First-principles data

GeZrO₃ (#221) by SevenNet-l3i5 (machine-learned potential) -> longitudinal sound velocity v_l (polycrystalline) 6.743 km/s, transverse wave speed c_T in a polycrystalline solid 3.310 km/s, Debye temperature Θ_D from the average sound velocity 456.8 K
LiAsO₂ (#99), cell parameters taken from LiSbO₂ by PBE+D3(BJ) (remark: without LO-TO splitting) -> maximum zone-center phonon frequency (no LO-TO splitting) 535 cm-1
orthorhombic MgSiN2 (Pna21) by HSE03 -> computed min. direct gap 5.703 eV [measured: MgSiN2 (Pna21): smallest direct gap = 6.35 eV (film, optical transmittance)]
SnSi₃C₄ (#38), ε = +1.6% along [100], all other strain components zero by r2SCAN -> electron band mass 0.29 mₑ